Simulation summary

Experimentally, HfSiO4 (I41/amd) has a volume of 10.73 Å³/atom (diffraction). DFT (PBE) predicts that tetragonal HfSiO4 (space group I-4m2) has a volume of 11.5 Å³/atom.

PET-MAD-S 1.6 (machine-learned potential) predicts that rhombohedral MgAl (space group R-3m) has a volume of 18.8 Å³/atom.

DFT (r2SCAN) gives monoclinic Mg3ZnCd2Te6 (space group Cm) a volume of 33.3 Å³/atom.

MACE-MPA-0 (machine-learned potential) gives orthorhombic Ba2SrCaTi4O12 (space group Imm2) a volume of 12.8 Å³/atom.